Calculated properties

With PBEsol, we obtain for WTaCN [P-6] a volume of 11.2 Å³/atom.
With MACE-MPA-0+D3(BJ) (machine-learned potential), we obtain for cubic CsO4Cl [F-43m] (-0.5% uniaxial strain along [110]) an energy relative to the unstrained cell of 0.018 meV/atom and a uniaxial stress, positive in tension of -0.053 GPa.
With AM05, we obtain for In2Zr4BO [P-3m1] (remark: doubtful: it includes the strain energy of another functional's geometry) a formation energy of -0.97 eV/atom.
Calculations on Pb5STe4 [I4/mmm] with PET-OMat-S (machine-learned potential) yield a formation energy of -0.41 eV/atom.
Calculations on SnGePb3 [Cm] with PBE yield a density of states within about 0.2 eV of the Fermi level of 0.236 states/eV per atom.
As measured, CuBr (F-43m) at ambient pressure has a volume of 23.09 Å³/atom (diffraction). With PET-OMAD-S (machine-learned potential), we obtain for cuprous bromide-V (pressure: 4 GPa) a volume of 18.3 Å³/atom.
Measurements on unstrained YAlO3 (P63/mmc) find a volume of 12.34 Å³/atom (diffraction). With LDA, we obtain for YAlO3 (yttrium monoaluminate) [R-3c] (uniaxial strain ε = -3.6% along [0001]) a volume of 9.5 Å³/atom.
Calculations on MoNbN2 [P-3m1] (+1.6% equibiaxial strain in (0001), other strain components zero) with PBE yield a density of states within about 0.2 eV of the Fermi level of 0.424 states/eV per atom, a mean Fermi velocity of 5.569 10⁵ m/s and a mean in-plane stress, positive in tension of 10.88 GPa.
Calculations on ordered Sn0.25Si0.75C [P-43m] (uniaxial strain ε = +0.5% along [111]) with PBE yield a volume of 11.9 Å³/atom.
Calculations on Ga2AgNaS4 [C2/m] (pressure: 1 GPa) with HSE06@PBE yield a calculated band gap of 1.90 eV.
Calculations on ZnPbO2 [P4mm] with r²SCAN yield a calculated band gap of 1.81 eV.
With PBE+SOC, we obtain for Ga2BAs3 [P3m1] a calculated band gap of 0.00 eV.
With PBEsol, we obtain for Cu2NiCo [Imm2] (uniaxial strain ε = +1.5% along [001]) a longest distance from Ni to its first shell of neighbours of 2.516 Å and a mean transverse strain of -0.478 %.
With PBEsol, we obtain for Al2InLuO6 [Cm] a volume of 12.0 Å³/atom.
Calculations on sphalerite (zinc(II) sulfide) (sheared by +2.25% between the [001] and [110] axes) with PBE yield an energy relative to the unstrained cell of 1.482 meV/atom and a shear stress of 1.035 GPa.
Calculations on ordered CuIn0.5Ga0.5O2 [C2/m] with LDA yield a calculated smallest direct gap of 0.741 eV.